Calculated properties

Task: estimate the DFT-PBEsol result for rock-salt scandium monosulphide (Fm-3m) (uniaxial strain ∥ [001]: +2.4%, transverse dimensions constant) (remark: doubtful).
Answer: resistivity from phonons at 300 K (in the basal plane) 35.68 μΩ cm, resistivity from phonons at 300 K (along c) 49.31 μΩ cm, electron-phonon coupling constant λ 1.095 and electrons' mean free path at 300 K 2.362 nm
When unstrained ScS (Fm-3m) is measured, the resistivity is 20 μΩ cm (300 K). When unstrained ScS (rocksalt, Fm-3m) is measured, the electron–phonon coupling constant is 0.61 (ceramic, by McMillan's formula, specific heat with McMillan formula).

Q: What does DFT-r2SCAN give for alpha-scandium (at 1.5 GPa)?
A: The resistivity from phonons at 300 K (in the basal plane) is 82.92 μΩ cm, the resistivity from phonons at 300 K (along c) is 33.72 μΩ cm, the electron-phonon coupling constant λ is 0.648 and the electrons' mean free path at 300 K is 1.864 nm.
Experimentally, Sc (P63/mmc) at ambient pressure has a resistivity of 70.9 μΩ cm (in the basal plane, 295 K, handbook value). Experimentally, Sc (α, hcp, P63/mmc) at ambient pressure has a resistivity of 28.7 μΩ cm (along c, 298 K).

Q: What does DFT-PBEsol give for diplatinum silicide (I4/mmm) ((001)-plane biaxial strain: -0.5%)?
A: The resistivity from phonons at 300 K (in the basal plane) is 4.584 μΩ cm, the resistivity from phonons at 300 K (along c) is 3.398 μΩ cm, the electron-phonon coupling constant λ is 0.252 and the electrons' mean free path at 300 K is 36.08 nm.
In experiments on Pt2Si (I4/mmm), the resistivity is 35.2 μΩ cm (film, 295 K, four-point probe).

Q: What does DFT-r2SCAN give for TiTaC2 (P4/mmm) (same cell size and shape as ZrTaC2)?
A: The resistivity from phonons at 300 K (in the basal plane) is 35.96 μΩ cm, the resistivity from phonons at 300 K (along c) is 30.96 μΩ cm, the electron-phonon coupling constant λ is 0.850 and the electrons' mean free path at 300 K is 3.092 nm.

Task: estimate the DFT-PBEsol result for TiVGe2 (P4/mmm) (remark: doubtful).
Answer: resistivity from phonons at 300 K (in the basal plane) 121.6 μΩ cm, resistivity from phonons at 300 K (along c) 84.44 μΩ cm, electron-phonon coupling constant λ 1.013 and electrons' mean free path at 300 K 1.503 nm

Q: What does DFT-PBEsol give for Ta2TiC3 (I4/mmm)?
A: The resistivity from phonons at 300 K (in the basal plane) is 14.74 μΩ cm, the resistivity from phonons at 300 K (along c) is 14.13 μΩ cm, the electron-phonon coupling constant λ is 0.546 and the electrons' mean free path at 300 K is 6.100 nm.

Task: estimate the DFT-PBEsol result for hexagonal rhenium diboride (P63/mmc).
Answer: resistivity from phonons at 300 K (in the basal plane) 12.09 μΩ cm, resistivity from phonons at 300 K (along c) 2.834 μΩ cm, electron-phonon coupling constant λ 0.219 and electrons' mean free path at 300 K 18.16 nm

Q: What does DFT-r2SCAN give for scandium monoselenide (P63/mmc) (same cell size and shape as ScTe)?
A: The resistivity from phonons at 300 K (in the basal plane) is 154.7 μΩ cm, the resistivity from phonons at 300 K (along c) is 49.18 μΩ cm, the electron-phonon coupling constant λ is 0.566 and the electrons' mean free path at 300 K is 2.604 nm.

Task: estimate the DFT-PBEsol result for NaAlGa (P4/nmm) (same cell size and shape as NaAlSi) (remark: doubtful).
Answer: resistivity from phonons at 300 K (in the basal plane) 18.98 μΩ cm, electron-phonon coupling constant λ 0.828 and electrons' mean free path at 300 K 7.146 nm

Q: What does DFT-PBEsol give for AlB2-type zirconium boride (at 5 GPa)?
A: The resistivity from phonons at 300 K (in the basal plane) is 4.168 μΩ cm, the resistivity from phonons at 300 K (along c) is 5.242 μΩ cm, the electron-phonon coupling constant λ is 0.111 and the electrons' mean free path at 300 K is 54.23 nm.
Experimentally, ZrB2 (P6/mmm) at ambient pressure has a resistivity of 9 μΩ cm and a resistivity of 9.2 μΩ cm (298 K).

Task: estimate the DFT-PBEsol result for BaAlSi (P-6m2) (remark: doubtful).
Answer: resistivity from phonons at 300 K (in the basal plane) 55.58 μΩ cm, resistivity from phonons at 300 K (along c) 202.2 μΩ cm and electron-phonon coupling constant λ 0.766

Task: estimate the DFT-PBEsol result for TiW2N3 (P-6m2).
Answer: resistivity from phonons at 300 K (in the basal plane) 29.14 μΩ cm, resistivity from phonons at 300 K (along c) 45.32 μΩ cm, electron-phonon coupling constant λ 0.599 and electrons' mean free path at 300 K 4.174 nm